{"compound": "Ga2B2N3As", "space_group": "Pmm2", "system": "under 4 GPa pressure", "method": "DFT-LDA", "mean atomic volume [Å^3/atom]": 12}
{"compound": "MgPbO2", "space_group": "Amm2", "system": "(010) biaxial strain, ε = -1%", "method": "PET-OMAD-S (machine-learned potential)", "mean atomic volume [Å^3/atom]": 14}
{"compound": "Pt2Pd3Ge2Sn3", "space_group": "P3m1", "system": "at 2 GPa", "method": "optB88-vdW", "mean atomic volume [Å^3/atom]": 21}
{"compound": "ordered In0.5Al0.5N", "space_group": "P3m1", "method": "SevenNet-0 (machine-learned potential)", "mean atomic volume [Å^3/atom]": 13}
{"compound": "MoAg", "space_group": "P4/mmm", "system": "(001) biaxial strain, ε = +2.4%", "method": "DFT-LDA", "mean atomic volume [Å^3/atom]": 16}
{"compound": "α-SnO", "space_group": "P4/nmm", "method": "DFT-LDA", "mean atomic volume [Å^3/atom]": 16, "observed": "volume = 17.46 Å³/atom (diffraction)"}
{"compound": "InGaCuO4", "space_group": "R3m", "method": "DFT (PBE)", "mean atomic volume [Å^3/atom]": 12}
{"compound": "ordered SrZr0.5Hf0.5O3", "space_group": "I4/m", "method": "DFT (PBEsol)", "mean atomic volume [Å^3/atom]": 14}
{"compound": "BaAl2SnO6", "space_group": "R32", "method": "PBE+U", "mean atomic volume [Å^3/atom]": 11}
{"compound": "FeCuCdAl", "space_group": "P4mm", "system": "under 8 GPa pressure", "method": "CHGNet 0.3.0 (machine-learned potential)", "mean atomic volume [Å^3/atom]": 14}
{"compound": "fluorite-type LuH2", "space_group": "Fm-3m", "method": "DFT (PBE)", "mean atomic volume [Å^3/atom]": 10, "observed": "volume = 10.62 Å³/atom (diffraction)"}
{"compound": "rhombohedral arsenic", "system": "[1-100] axis strained uniaxially by +1.2%", "method": "PBE+D4", "mean atomic volume [Å^3/atom]": 21, "observed": "unstrained As (R-3m): volume = 21.30 Å³/atom (4 K, diffraction)"}
{"compound": "ordered Mo0.25W0.75S2", "space_group": "Imm2", "system": "(001) biaxial strain, ε = +0.8%", "method": "MACE-MPA-0+D3(BJ) (machine-learned potential)", "mean atomic volume [Å^3/atom]": 18}
{"compound": "Zr2Br3Cl5", "space_group": "P1", "system": "+2% biaxial strain in the (001) plane", "method": "PET-MAD-S 1.6+D3(BJ) (machine-learned potential)", "mean atomic volume [Å^3/atom]": 30}
{"compound": "tetragonal bismuth ferrite", "system": "(001) biaxial strain, ε = +1.5%", "method": "rev-vdW-DF2", "mean atomic volume [Å^3/atom]": 13, "observed": "unstrained BiFeO3 (R3c): volume = 12.40 Å³/atom (10 K, diffraction)"}
{"compound": "Lu2GaAlO6", "space_group": "Cm", "method": "SevenNet-0 (machine-learned potential)", "mean atomic volume [Å^3/atom]": 12}